CuAu-ordered AsGa2Sb in P-4m2, no. 115
functional: r²SCAN
atomic volume: 25.7 Å^3/atom

tantala (Ta2O5) in Pmmn, no. 59
functional: HSE06@PBE
calculated bandgap: 4.09 eV
lab value: Ta2O5 (phase not stated): band gap 3.9 eV

HgSe2Zn in P3m1, no. 156, -0.8% biaxial strain in the (10-10) plane
functional: Stillinger-Weber (force field)
E(ε) − E(0): 0.970 meV/atom
mean in-plane stress σ_∥ (positive = tensile): -0.753 GPa

fluorite-type Al2Cu
functional: r²SCAN
atomic volume: 15.7 Å^3/atom
lab value: Al2Cu (I4/mcm): volume 14.96 Å³/atom (diffraction)

WZrN2 in Pmma
functional: PET-OMat-S (machine-learned potential)
modulus of rigidity (Hill average): 157.4 GPa
VRH-averaged elastic modulus E: 398.6 GPa
VRH Poisson's ratio: 0.266
v_L (polycrystal): 6.647 km s⁻¹
shear sound speed (polycrystalline): 3.752 km s⁻¹
Debye temperature from elastic constants: 554.5 K

titanium dioxide (TiO2) in P3_221, no. 154, on the lattice of SnO2
functional: GGA-PBEsol
remark: doubtful
reciprocal of the direction-averaged inverse hole effective mass: 2.105 m_0
lab value: unstrained TiO2 (anatase, I41/amd): hole mass 0.8 m_e

PtSe4Sn, 2D sheet
functional: r²SCAN
remark: without LO-TO splitting
highest Γ-point phonon frequency: 237 cm⁻¹

Al4P3As in Amm2
functional: GFN1-xTB (tight binding)
modulus of rigidity (Hill average): 35.76 GPa
VRH-averaged elastic modulus E: 91.63 GPa
VRH Poisson's ratio: 0.281
empirically predicted hardness H_V: 5.399 GPa
v_L (polycrystal): 6.631 km s⁻¹
shear sound speed (polycrystalline): 3.658 km s⁻¹

Re3Si in Pm-3n, no. 223
functional: GGA-PBEsol
calculated density: 17.32 g/cm3
nearest-neighbor distance averaged over all atoms: 2.485 Å
cell length a: 4.827 Å
mean bond length between the Re site and its 14 nearest neighbours: 2.805 Å

Ni4TiSiO8 in F-43m
functional: GGA-PBEsol
VRH Poisson's ratio: 0.352
v_L (polycrystal): 7.456 km s⁻¹
shear sound speed (polycrystalline): 3.563 km s⁻¹
Debye temperature from elastic constants: 560.2 K
reciprocal of the direction-averaged inverse hole effective mass: 1.644 m_0

hcp Re in P63/mmc, +1.5% biaxial strain in the (0001) plane
functional: GGA-PBEsol
wavenumber of the lowest-lying optical phonon at the Brillouin zone centre (negative if imaginary): 92.36 cm⁻¹

N6Nb5Zr in Cmmm, no. 65
functional: GGA-PBE
near-Fermi-level density of states (DOS, window half-width ≈ 0.4 eV): 0.459 states/eV per atom

HgMgNa2 in P6_3/mmc, no. 194
functional: LDA
wavenumber of the lowest-lying optical phonon at the Brillouin zone centre (negative if imaginary): 32.63 cm⁻¹

Co2NiPdPt2 in C2/m, no. 12, -1% biaxial strain in the (001) plane
functional: GGA-PBE
maximum distance from Pt to its first-shell neighbors: 2.699 Å
lattice strain perpendicular to the (001) planes: 0.953 %

As2In4NP in Cm, no. 8, Cm order with 46% unlike pairs
functional: GGA-PBE
remark: doubtful: it relaxed to a cell whose proportions differ from the given one's by over 8%
atomic volume: 25.0 Å^3/atom

C2N3Nb3Zr2 in R3m, no. 160, at 3 GPa
functional: CHGNet 0.3.0 (machine-learned potential)
atomic volume: 11.6 Å^3/atom

AlGa2In3N6 in P31m, no. 157
functional: GGA-PBE
heat of formation: -0.27 eV/atom

HfO6SnSrTi in F-43m, no. 216
functional: HSE
calculated bandgap: 3.51 eV

AgW3 in P2/m, no. 10
functional: PET-MAD-S 1.6 (machine-learned potential)
remark: without LO-TO splitting
highest Γ-point phonon frequency: 205 cm⁻¹

Mg2SnTiO6 in Pmm2
functional: LAK
atomic volume: 13.4 Å^3/atom

MoS2Te2W in P-6m2, no. 187, +0.5% uniaxial strain along [0001]
functional: LDA
atomic volume: 20.2 Å^3/atom

AgCoGa2 in Amm2, no. 38
functional: GGA-PBEsol
remark: doubtful: it includes the strain energy of another functional's geometry
heat of formation: 0.06 eV/atom

lithium chloride (LiCl) in Fm-3m, no. 225, on the lattice of LiBr
functional: PBE0@PBE
calculated direct band gap: 7.540 eV
lab value: unstrained LiCl (Fm-3m): band gap 9.4 eV

LuO3Y in P3m1, no. 156
functional: GGA-PBEsol
atomic volume: 12.7 Å^3/atom